{"compound": "AgGaTe₂ (silver gallium telluride)", "space_group": "#122", "measured": "volume = 29.51 Å³/atom (diffraction)", "method": "DFT-HSE06", "volume [Å3/atom]": 31}
{"compound": "modified-fluorite ruthenium dioxide", "measured": "RuO2 (P42/mnm): volume = 10.45 Å³/atom (diffraction)", "method": "optB88-vdW", "volume [Å3/atom]": 10}
{"compound": "Ce1 Cu2 Si2", "space_group": "#139", "measured": "volume = 16.59 Å³/atom (198 K, diffraction)", "method": "HSE06+D3", "volume [Å3/atom]": 16}
{"compound": "InCl3", "space_group": "C2/m", "method": "DFT-r2SCAN", "volume [Å3/atom]": 28}
{"compound": "pyrite-type SiP2", "space_group": "Pa-3", "measured": "volume = 15.36 Å³/atom (diffraction)", "method": "B3LYP", "volume [Å3/atom]": 16}
{"compound": "CaWO₄ (calcium tungstate)", "space_group": "#88", "measured": "volume = 13.03 Å³/atom (diffraction)", "method": "revTPSS", "volume [Å3/atom]": 13}
{"compound": "colquiriite-type LiSAF", "method": "DFT-r2SCAN", "volume [Å3/atom]": 13}
{"compound": "K1 Sb1", "space_group": "#14", "measured": "volume = 37.39 Å³/atom (diffraction)", "method": "revPBE+D3", "volume [Å3/atom]": 37}
{"compound": "Dy3Ga5O12", "space_group": "Ia-3d", "measured": "volume = 11.65 Å³/atom (300 K, diffraction)", "method": "DFT-HSE06", "volume [Å3/atom]": 12}
{"compound": "Ag1 I2 O8 V1", "space_group": "#56", "method": "r²SCAN+rVV10", "volume [Å3/atom]": 13}
{"compound": "blue vitriol (CuSO₄·5H₂O)", "measured": "volume = 8.54 Å³/atom (100 K, diffraction)", "method": "r²SCAN0", "volume [Å3/atom]": 8}
{"compound": "LaOs2", "space_group": "P63/mmc", "measured": "LaOs2 (Fd-3m): volume = 19.29 Å³/atom (diffraction)", "method": "DFT-r2SCAN", "volume [Å3/atom]": 19}